First-principles data

## Mn$_{4}$NbV(111) surface in F-43m, cubic, spin-unpolarized
DFT (PBEsol) results
γ$_{surf}$: 3.4 J m⁻²

## AsGeSe in P-3m1, trigonal
r2SCAN+D4 results
atomic volume: 24 A^3/atom
measured: AsGeSe (Pnna): volume = 24.94 Å³/atom (diffraction)